{"formula": "ordered NbAs0.5P0.5", "sg": "Pc, monoclinic", "xc": "PBEsol", "lattice parameter along the a axis [Å]": 4.781, "cell length b [Å]": 4.781, "c [Å]": 6.203, "ρ_calc [g/cc]": 7.405, "nearest-neighbor distance averaged over all atoms [Å]": 2.545, "angle between the a and c axes of the conventional cell [deg]": 112.7}
{"formula": "ordered InSe0.5S0.5", "sg": "P-6m2, hexagonal", "xc": "PET-OMat-S+D3(BJ) (machine-learned potential)", "incompressibility [GPa]": 31}
{"formula": "VTaO4", "sg": "Pnc2, orthorhombic", "xc": "PBEsol+U", "net magnetic moment μ [μB per atom]": 0.33}
{"formula": "Ti3TaAl8", "sg": "Imm2, orthorhombic", "case": "-1% (010) biaxial strain", "xc": "PBEsol", "maximum first-shell Ta–neighbour separation r_max [Å]": 2.977, "lattice strain perpendicular to the (010) planes [%]": 0.699}
{"formula": "TaNbC", "sg": "P-3m1", "case": "+1.5% biaxial strain in the (11-20) plane, other dimensions held", "xc": "r2SCAN", "strain energy [meV per atom]": 11.47, "avg. in-plane stress (+ = tension) [GPa]": 8.409}
{"formula": "NbTa3Co8", "sg": "P3m1", "xc": "MACE-MPA-0 (machine-learned potential)", "incompressibility [GPa]": 219}
{"formula": "Cs2Fe3ZrF12", "sg": "R-3m, rhombohedral", "xc": "PET-OMat-S (machine-learned potential)", "elastic stiffness constant C44 [GPa]": 16.05, "νH": 0.281, "vL (polycrystal) [km s⁻¹]": 3.728, "aggregate shear-wave velocity VS [km s⁻¹]": 2.056, "Debye temperature from elastic constants [K]": 258.1}
{"formula": "wurtzite CdTe", "case": "at a pressure of 1.5 GPa", "xc": "PBE+D3(BJ)", "calculated smallest valence-to-conduction band gap at the same k-point [eV]": 0.883, "measured": "CdTe (P63mc): band gap 1.47 eV (film, UV-Vis absorption)"}